Computed values

crystal, space group, theory, ΔH_f [eV atom⁻¹], experimental value
cubic Cs₂ZrI₆, -, r2SCAN+rVV10, -1.5, -
La₂IrGe₃, No. 25, r2SCAN meta-GGA, -0.9, -
RbSb, No. 19, r2SCAN+rVV10, -0.6, "formation enthalpy = -100 kJ/mol (298.15 K, National Bureau of Standards selected value)"
Y2RuRh, P4/mmm, r2SCAN meta-GGA, -0.6, -
Sc₃Cu₈Zn, No. 160, r2SCAN meta-GGA, -0.2, -
Ra₂PrNbO₆, No. 12, r2SCAN meta-GGA, -3.2, -
YBi₂SbO₈, No. 65, r2SCAN meta-GGA, -1.8, -
CaMg₂Zn, No. 63, r2SCAN meta-GGA, -0.1, -